Task: estimate the SevenNet-0 (machine-learned potential) result for fluorite cadmium fluoride (Fm$\bar{3}$m).
Answer: volume 13.7 Å³/atom
Measurements on it find a volume of 13.03 Å³/atom (diffraction).

Task: estimate the MACE-MPA-0 (machine-learned potential) result for Hf$_2$Ti$_2$CrN$_5$ (Imm2).
Answer: volume 10.3 Å³/atom